formula  space group  case  functional  remark  result  experiment
tetragonal zirconium oxide  P42/nmc, #137  uniaxially strained by +0.75% along [110]  rigid-ion Morse (force field)  doubtful  energy relative to the unstrained cell 1.213 meV/atom; uniaxial stress, positive in tension 4.701 GPa  -
orthorhombic RuTiS4  Cmmm, #65  -  DFT-PBEsol  -  density of states within about 0.2 eV of the Fermi level 0.619 states/eV per atom  -
rhombohedral CrGeO3  R-3, #148  -  MACE-MPA-0 (machine-learned potential)  doubtful: it relaxed to a cell whose proportions differ from the given one's by over 8%  volume 15 Å³/atom  -
trigonal GaAl3N4  P3m1, #156  -  DFT-HSE06  -  calculated smallest direct gap 4.512 eV  GaAl3N4 (alloy, P63mc): band gap 5.2 eV (film, doped, 295 K, photoluminescence)
monoclinic manganese silicon nitride  Cm, #8  -  HSEsol  -  largest spin moment on one atom 3.914 μB  -
hexagonal TiWN2  P-6m2, #187  (0001) in-plane biaxial strain of +1%  DFT-PBEsol  -  volume 10 Å³/atom  -
L10 TiGa  -  -  PW91  -  density of states within about 0.2 eV of the Fermi level 0.730 states/eV per atom; mean Fermi velocity 4.148 10⁵ m/s  -
MoSnS2Se2  -  two-dimensional structure  DFT-PBEsol  -  work function 5.4 eV  -